* Ti4Mo2AlSn (R-3m), neutral Sn on the Mo site (Sn_Mo), relative to the pure elements, supercell of 32 atoms: PET-OMat-S (machine-learned potential) ΔEf 0.27 eV
* Zr2Fe (I4/mcm), (101) surface, 4.2 Å film: PET-OMat-S (machine-learned potential) γ_surf 1.51 J/m2
* HfSnO4 (P21/m): SCAN theoretical bandgap 3.56 eV
* Nb2Mo2SeS5 (Pm): GFN1-xTB (tight binding) mean atomic volume 17.4 Å^3/atom
* In4Se3S (Pm): r2SCAN+D4 ΔHf -0.69 eV per atom
* ScGaGeSiO7 (P1), neutral O vacancy (V_O) (site 5 of 7), relative to the pure elements, supercell of 33 atoms: r²SCAN ΔEf 3.92 eV
* Heusler TiCo2Sn (Fm-3m), substitutional Zn impurity at the Co site (Zn_Co), site fraction 1/16: PBEsol cell parameter a 6.025 Å, ⟨d⟩ from the doped site to its 8 NNs 2.657 Å, volume change per atom 1.087 %
* hexagonal close-packed Ti (0001) surface, 9.2 Å thin film: PET-OMAD-S (machine-learned potential) γ_surf 1.90 J/m2 [expt.: Ti (P63/mmc): mean surface energy = 1.7 J/m²]
* TaCl4 (C2/m): LDA (remark: doubtful: it includes the strain energy of another functional's geometry) ΔHf -1.52 eV per atom [expt.: formation enthalpy = -705 kJ/mol, or -1.461 eV/atom (monoclinic, 298 K)]
* InTe, neutral Te vacancy (V_Te) in a sheet, 36 atoms per supercell: PBEsol distance between the outermost atomic planes 5.942 Å, mean radial shift ⟨Δr⟩ of the defect's first neighbours (negative if inward) -0.400 Å, greatest distance moved by any host atom 0.477 Å
* LiInO2 (R-3m), (11-20) surface, 6.4 Å film: LDA ionization energy 5.91 eV
* B20 FeSi (001) surface, 4.4 Å thin film: PBEsol (remark: doubtful) E_vac − EF 4.74 eV
* cinnabar CdTe (P3121), (10-10) surface, 9.1 Å film: PBEsol γ_surf 0.40 J/m2
* sillimanite (Al2SiO5): HSE06@PBE theoretical maximum gap around the Fermi energy 6.979 eV, theoretical E_LUMO − E_HOMO 6.979 eV [expt.: band gap = 9.1 eV (single crystal, XPS valence edge plus core-level electron energy loss onset)]
* YB4 (P4/mbm), substitutional C impurity at the B site (C_B) (site 2 of 3), site fraction 1/32: SevenNet-0 (machine-learned potential) substitution energy 1.35 eV
* Co3Cu2 (C2/m): MEAM (force field) VRH shear modulus G 65.62 GPa, Young's modulus E in the Hill approximation 173.3 GPa, isotropic Poisson ratio (VRH) 0.320, aggregate compressional wave velocity VP 5.334 km s⁻¹, isotropic aggregate VS 2.742 km s⁻¹, Debye temperature from elastic constants 404.3 K
* Ti3Se4Te2 (P-3m1), substitutional As impurity at the Te site (As_Te), site fraction 1/8: optB88-vdW mean density of states in a window of roughly ±0.4 eV centred on EF 0.404 states/eV per atom
* 4H-SnS2, two-dimensional structure, 4L: HSE06 ionization energy 7.29 eV [expt.: SnS2 (P-3m1): ionisation energy = 6.54 eV]
* TiGeSi (C2/c), (100) surface, 10.6 Å film: SevenNet-0 (machine-learned potential) γ_surf 1.01 J/m2
* Li2GeO3 (Cmc21): r²SCAN mean atomic volume 10.6 Å^3/atom [expt.: volume = 10.66 Å³/atom (diffraction)]
* NbSiC2 (R3m): PBEsol lowest optical phonon frequency at Γ (imaginary shown as negative) 137.2 1/cm
* Ni3Fe, (111) film, about 8 Å thick: PBE mean density of states in a window of roughly ±0.2 eV centred on EF 0.857 states/eV per atom, largest atomic spin magnetic moment 2.958 Bohr magnetons
* Co6Ni2Si3Ge (Pm): SCAN mean density of states in a window of roughly ±0.4 eV centred on EF 0.499 states/eV per atom, near-EF spin polarization -19.63 %, largest atomic spin magnetic moment 1.206 Bohr magnetons
* cinnabar-type HgTe, substitutional Sb impurity at the Hg site (Sb_Hg), site fraction 1/12: PBE+D3(BJ) (remark: doubtful: it includes the strain energy of another functional's geometry) substitution energy 0.47 eV
* HfPtS2Se2 (110) surface (Imm2), 10.6 Å thin film: PBE ionization energy 5.60 eV
* Sn2Si4CGe5 (P1), substitutional In impurity at the Sn site (In_Sn) (site 1 of 2), site fraction 1/4: PBEsol (remark: doubtful: it includes the strain energy of another functional's geometry) substitution energy 0.08 eV
* GaAlAsSb (010) surface (Cm), 6.3 Å thin film: HSE06@PBE theoretical bandgap 1.16 eV
* Ta8Si7C (Fm-3m): PBE mean atomic volume 16.5 Å^3/atom
* Hg8S3Se3Te2 (P3m1), neutral Hg vacancy (V_Hg) (site 8 of 8), 48 atoms per supercell: LDA mean radial shift ⟨Δr⟩ of the defect's first neighbours (negative if inward) -0.137 Å, greatest distance moved by any host atom 0.482 Å
* CoNiGeSi (P21), (100) surface, 13.7 Å film: r²SCAN (remark: doubtful: it includes the strain energy of another functional's geometry) γ_surf 1.25 J/m2
* Pt2AgCu3 (Amm2): EAM (force field) VRH shear modulus G 45.94 GPa, Young's modulus E in the Hill approximation 125.6 GPa, isotropic Poisson ratio (VRH) 0.367, aggregate compressional wave velocity VP 3.908 km s⁻¹, isotropic aggregate VS 1.789 km s⁻¹, Debye temperature from elastic constants 253.5 K
* Zn5SeTe4 (11-20) surface (R3m), 6.4 Å thin film: r²SCAN mean nearest-neighbour distance 2.540 Å, geometric slab thickness excluding atomic radii 4.688 Å, shortest interatomic distance 2.384 Å